Calculated properties

trigonal Zr3CN2 [P-3m1], (0001) biaxial strain, ε∥ = +2%, ε⊥ = 0
functional: DFT (PBEsol)
average distance from each atom to its closest neighbor: 2.312 angstrom
shortest Zr–X distance (X in the first shell): 2.302 angstrom
maximum distance from Zr to its first-shell neighbors: 2.365 angstrom

trigonal Sn3N4 (tin nitride) [P31c], under uniaxial strain of +2.4% in the [1-100] direction
functional: SevenNet-l3i5 (machine-learned potential)
average volume per atom: 17.7 Å³ per atom

hexagonal CaFCl [P63/mmc], under uniaxial strain of +1.5% in the [1-100] direction
functional: DFT (PBE)
average volume per atom: 18.7 Å³ per atom
observed: unstrained CaFCl (P4/nmm): volume = 17.23 Å³/atom (diffraction)

monoclinic MnSO3F [P21/c]
functional: PBE+U
average volume per atom: 14.6 Å³ per atom

rhombohedral SnSi5C6 [R3], (0001) in-plane biaxial strain of +0.8%
functional: GFN1-xTB (tight binding)
hole conductivity effective mass (directional harmonic mean): 0.932 m₀
total energy per atom referenced to zero strain: 2.098 meV atom⁻¹
mean in-plane stress σ∥ (positive = tensile): 3.576 GPa

orthorhombic Sn2SiGe3 [Imm2], (001) in-plane biaxial strain of +1%
functional: DFT (PBEsol)
maximum distance from Ge to its first-shell neighbors: 2.632 angstrom
strain perpendicular to the (001) plane: -0.872 %

trigonal ZnPb3S2Se2 [P3m1]
functional: MACE-MPA-0 (machine-learned potential)
formation enthalpy: -0.44 eV per atom

Nb [Im-3m]
functional: DFT (PBE)
DOS within ~0.2 eV of EF: 1.556 states/eV per atom
average electron speed at the Fermi level: 5.491 10⁵ m/s

InGaSb2 [R-3m]
functional: PET-MAD-S 1.6 (machine-learned potential)
elastic modulus C44: 40.93 GPa
VRH Poisson's ratio: 0.312
longitudinal wave velocity of the polycrystalline aggregate: 3.490 km/s
transverse acoustic velocity vT in polycrystalline form: 1.823 km/s
Debye characteristic temperature from elastic data: 205.6 K

orthorhombic GaAg6Sb [Pmm2], under uniaxial strain of -1.5% in the [100] direction
functional: SevenNet-l3i5 (machine-learned potential)
total energy per atom referenced to zero strain: 0.437 meV atom⁻¹
axial stress under uniaxial loading (tensile positive): -0.509 GPa

monoclinic AlYN2 [C2/m]
functional: PET-OMAD-S (machine-learned potential)
lowest zone-center optical phonon frequency (negative if imaginary): 152.2 cm^-1

orthorhombic Zn2CdMgO4 [Amm2], (001) in-plane biaxial strain of +2.4%
functional: DFT (PBE)
lowest zone-center optical phonon frequency (negative if imaginary): 58.88 cm^-1

3C-silicon carbide [F-43m]
functional: r2SCAN meta-GGA
remark: doubtful: it includes the strain energy of another functional's geometry
formation enthalpy: -0.36 eV per atom
observed: formation enthalpy = -62.7 kJ/mol (3C, 298 K)

AlB7P8 [Fmm2]
functional: r2SCAN+rVV10
theoretical band gap Eg: 0.77 eV

TiAl3-type Pt3V, under uniaxial strain of -3% in the [110] direction
functional: MEAM (force field)
total energy per atom referenced to zero strain: 11.71 meV atom⁻¹
axial stress under uniaxial loading (tensile positive): -9.104 GPa

trigonal Mg4GeSiO8 [P3m1], under uniaxial strain of +1.6% in the [0001] direction
functional: PET-MAD-S 1.6 (machine-learned potential)
average volume per atom: 10.8 Å³ per atom

cubic SnZr3Ba4O12 [Im-3m]
functional: MACE-MPA-0 (machine-learned potential)
average volume per atom: 15.2 Å³ per atom

monoclinic V4KO8 [Cm]
functional: PBE+U
total magnetic moment per atom: 0.39 μB per atom

hexagonal Ir6WNb [P-6m2], under uniaxial strain of +2% in the [0001] direction
functional: optB86b-vdW
theoretical band gap Eg: 0.00 eV

β-Ti3Au [Pm-3n], +1.6% biaxial strain in the (001) plane, other dimensions held
functional: EAM (force field)
lowest zone-center optical phonon frequency (negative if imaginary): 51.02 cm^-1

GaCrS2Cl2, 2D sheet, cell parameters taken from CrGaS2Br2
functional: RPBE
maximum atom-resolved spin moment: 3.126 μB

hexagonal SiGe [P63/mmc]
functional: DFT (PBEsol)
remark: without LO-TO splitting
ω_max(Γ): 472 cm^-1
observed: Si0.5Ge0.5 (diamond-type random alloy, Fd-3m): highest zone-centre phonon = 490 cm⁻¹ (film, 300 K, Raman scattering)

rhombohedral ScInO3 [R3m]
functional: DFT-LDA
me*: 0.29 m₀

trigonal Nb2TiHfC2N2 [P3m1], under uniaxial strain of +2% in the [11-20] direction
functional: DFT-LDA
average volume per atom: 10.6 Å³ per atom